Computed values

formula; symmetry; case; measured; functional; result
rock-salt TaO; -; -; volume = 10.81 Å³/atom (diffraction); DFT-r2SCAN; volume per atom 11.1 Å³ per atom
Al2PtMg; #63; -; -; r²SCAN, from the optical spectrum; intraband plasma energy ħω_p 6.15 eV
alpha-MnSe; -; -; volume = 20.66 Å³/atom (diffraction); DFT-r2SCAN; volume per atom 19.9 Å³ per atom
Cu4CsAs2; #166; -; -; DFT-r2SCAN; "smallest principal plasma frequency 0.53 eV; maximum directional plasma frequency ωp,max 4.65 eV; RMS Fermi velocity vF,rms 6.26 10⁵ m/s; ρλ figure of merit 23.0 10⁻¹⁶ Ω m²; resistivity–mean free path product along the most favorable axis 15.5 10⁻¹⁶ Ω m²; resistivity–mean free path product along the least favorable axis 711.5 10⁻¹⁶ Ω m²"
C3N4; #121; -; -; r²SCAN, of the electrons alone; "index of refraction (n) 2.253; double refraction 0.011"
HfTc2Al; Fm-3m; -; -; DFT-PBEsol; "logarithmic average phonon frequency ω_log 13.9 meV; London magnetic penetration depth of the defect-free crystal 47 nm; clean-limit coherence length 47 nm; superconducting gap anisotropy on the Fermi surface 35 %; λ × mean-squared phonon energy 223 meV²"
PbAl2Mg2C2; #164; -; -; r²SCAN+rVV10; heat of formation -0.14 eV/atom
Li2RbAsS4; #121; -; -; r²SCAN, averaged at 300 K; average effective mass of holes 2.64 m_0
CdAu3; #194; -; -; r²SCAN, from the optical spectrum; intraband plasma energy ħω_p 8.01 eV
half-Heusler IrZrAs; #216; -; -; PBEsol, Reuss's bound at 300 K; Reuss-averaged bulk modulus at 300 K (PBEsol) 167 GPa
PtMg; #123; -; -; DFT-r2SCAN; "crystallographic density Dx 11.79 g/cm³; cohesive energy of the solid 4.61 eV/atom; DOS at the Fermi level 0.20 per eV per atom"
TlCs3F4; #221; -; -; a calculation of effective masses (r²SCAN on HSE06's structure, without spin-orbit coupling); "average effective mass of holes 0.93 m_0; electron effective mass for density of states calculations 1.99 m_0; m*e along the lightest axis 0.79 m_0; m*e along the heaviest axis 0.79 m_0; energy of the next band above the CBM at the same k-point, relative to the CBM 0.90 eV; density of states effective mass of holes mdh 0.90 m_0"
IrThSe; #129; -; -; DFT-r2SCAN; volume per atom 23.2 Å³ per atom
LaBa2N2Cl; #164; -; -; r²SCAN, of the electrons alone, at long wavelengths; "double refraction 0.219; index of refraction (n) 2.447"
Hg2Sb2Te3; R-3m; -; -; DFT-HSE06; theoretical energy band gap 0.00 eV
Ni4H5; R-3m; -; -; DFT-r2SCAN; volume per atom 6.0 Å³ per atom
Ba2HfS4; I4/mmm; -; -; r²SCAN+rVV10; net magnetization 0.00 μ_B/atom
Sc3Li2O5; #12; -; -; DFT-PBEsol; volume per atom 10.0 Å³ per atom
Ti2CO; #166; -; -; phonons alone in PBEsol, at 300 K; electronic mean free path ℓ at T = 300 K 6.6 nm
W3Nb5Li5O24; #1; -; -; DFT-r2SCAN; heat of formation -2.63 eV/atom
Sn2Zn2SbP3; #25; -; -; DFT-HSE06; theoretical energy band gap 0.49 eV
TaO2; #141; -; -; DFT-r2SCAN; "intermediate principal plasma energy normalized to the largest 1; mean interband contribution to Im ε between 800 and 2500 nm 0.9; average C_abs/V of a small sphere in water (λ = 700–1350 nm) 1.7 μm² per μm³; average C_abs/V of a small sphere in water (λ = 400–700 nm) 49.2 μm² per μm³"
Cs2PaTaO6; Fm-3m; -; -; DFT-r2SCAN; net magnetization 0.00 μ_B/atom
orthorhombic Cu3Ge; -; wavelength: 633, thickness: 10; -; PBE, from the optical spectrum; intraband plasma energy ħω_p 6.70 eV